Simulation summary

PuIn (P4/mmm)
functional: SevenNet-0 (machine-learned potential)
volume: 25.6 Å³/atom

CO2 (R-3c, No. 167), 0.5 GPa
functional: r2SCAN+rVV10
volume: 12.9 Å³/atom
expt.: CO2 (Pa-3) at ambient pressure: volume = 14.82 Å³/atom (150 K, diffraction)

C10H8Br2Cl2N2Pt (P-1, No. 2), 2 GPa
functional: optB88-vdW
volume: 11.7 Å³/atom
expt.: C10H8Br2Cl2N2Pt (P-1) at ambient pressure: volume = 13.07 Å³/atom (150 K, diffraction)

TaNbN2 (Imm2), -1% biaxial strain in the (001) plane
functional: vdW-DF2
volume: 11.4 Å³/atom

Heusler GaCo2Hf
functional: DFT (LDA)
remark: doubtful
volume: 12.8 Å³/atom

CrCoPt2 (P4/mmm), +1.5% biaxial strain in the (001) plane
functional: HSE12s
remark: doubtful: it relaxed to a cell whose proportions differ from the given one's by over 8%
volume: 14.9 Å³/atom
expt.: unstrained CrCoPt2 (P4/mmm): volume = 13.66 Å³/atom (diffraction)

Ir4Nb3HfCa2 (C222, No. 21)
functional: PET-OMat-S (machine-learned potential)
volume: 21.3 Å³/atom

Ti2CoCuAl4 (R-3m)
functional: SevenNet-0 (machine-learned potential)
volume: 14.4 Å³/atom

SnInPd (R3m, No. 160)
functional: DFT-r2SCAN
volume: 21.7 Å³/atom

Sc6AsN5 (P31m, No. 157), ε_biax = +1% in the (0001) plane
functional: DFT-PBEsol
volume: 15.4 Å³/atom

Mg2ZrVN4 (P2/m)
functional: DFT-r2SCAN
volume: 10.3 Å³/atom

PbCd2SeTe2 (P3m1), at 0.5 GPa
functional: DFT-PBEsol
volume: 34.9 Å³/atom

Zn3Cd3S2Se4 (Pm, No. 6), ε_biax = +1.6% in the (001) plane
functional: DFT-PBEsol
volume: 24.5 Å³/atom

Ba5AgZn4 (P4/mmm)
functional: DFT-PBEsol
volume: 31.8 Å³/atom

Cd5Be2STe6 (Cm)
functional: DFT-r2SCAN
volume: 29.7 Å³/atom

OsFe2B3 (R32, No. 155)
functional: HISS
volume: 8.6 Å³/atom

PuRb2O2Cl4 (C2/m, No. 12), ε_biax = +2.4% in the (001) plane
functional: mBEEF
volume: 28.4 Å³/atom
expt.: unstrained PuRb2O2Cl4 (C2/m): volume = 26.12 Å³/atom (100 K, diffraction)

ZnSrSi (P-6m2, No. 187)
functional: SCAN+rVV10
volume: 23.6 Å³/atom

Co2RhSc3 (I4/mmm, No. 139), ordered I4/mmm structure with 67% unlike-atom pairs
functional: DFT-PBEsol
volume: 15.2 Å³/atom

BaIr (Cmcm)
functional: DFT-PBEsol
volume: 30.1 Å³/atom

B-type Sc2O3, 6 GPa
functional: r2SCAN+D3(BJ)
volume: 10.6 Å³/atom
expt.: Sc2O3 (Ia-3) at ambient pressure: volume = 11.92 Å³/atom (diffraction)

CuRh5Al9 (R3), at 3 GPa
functional: MACE-MPA-0 (machine-learned potential)
volume: 15.3 Å³/atom

SiTe2 (Pa-3, No. 205), [111] axis strained uniaxially by -0.8%
functional: DFT-r2SCAN
volume: 26.1 Å³/atom

ZnHg2CdTe4 (P-4m2, No. 115)
functional: DFT-PBEsol
volume: 32.7 Å³/atom